## hexagonal As2 In2 Sr1 (No. 194)
AM05 results
bulk modulus B0: 46 GPa

## NaB3O5 (P21/c)
rVV10 results
atomic volume: 11.2 Å³ per atom
expt.: volume = 11.12 Å³/atom (diffraction)

## cubic terbium iron garnet (No. 230)
B3LYP results
ΔHf: -2.63 eV per atom

## cubic beryllium carbide (No. 225)
r2SCAN0 results
lattice parameter a: 4.304 Å
expt.: a = 4.342 Å (fluorite type)

## cubic Laves phase PrPt2
LAK results
atomic volume: 20.6 Å³ per atom
expt.: volume = 19.09 Å³/atom (diffraction)

## shandite Co3Sn2S2
r2SCAN0 results
lattice parameter a: 5.477 Å
unit cell dimension c: 13.372 Å
expt.: a = 5.369, c = 13.179 Å (shandite, hexagonal setting, powder XRD)

## Fe2P-type Pd2Ge
DFT-r2SCAN results
lattice parameter a: 6.661 Å
unit cell dimension c: 3.529 Å
expt.: a = 6.712, c = 3.408 Å (Fe2P type)

## cubic perovskite potassium nickel trifluoride
r2SCAN+rVV10 results
atomic volume: 12.6 Å³ per atom